BaTe2 (C2/m) was studied in r2SCAN+rVV10, where its calculated Eg^dir (with SOC) equals 0.05 eV.

Measurements on Ga2Te5 (I4/m) find a smallest direct gap of 1.36 eV (film, optical absorption corrected for scattering). Ga2Te5 (Cc, no. 9) was studied in hybrid DFT (HSE06), where its calculated Eg^dir (with SOC) equals 1.15 eV.